First-principles data

r²SCAN gives Sc₂In₃AlN₆ [Pm, #6] ([100] axis strained uniaxially by -1%) a longest center-to-vertex distance in the N coordination polyhedron of 2.383 Å and a strain averaged over the two transverse directions of 0.252 %. When unstrained ZrAg (P4/nmm) is measured, the volume is 19.85 Å³/atom (diffraction). GGA-PBEsol predicts that gamma-CuTi-type ZrAg (biaxially strained by -1.5% in the (100) plane) has a mean atomic volume of 19.2 Å³/atom.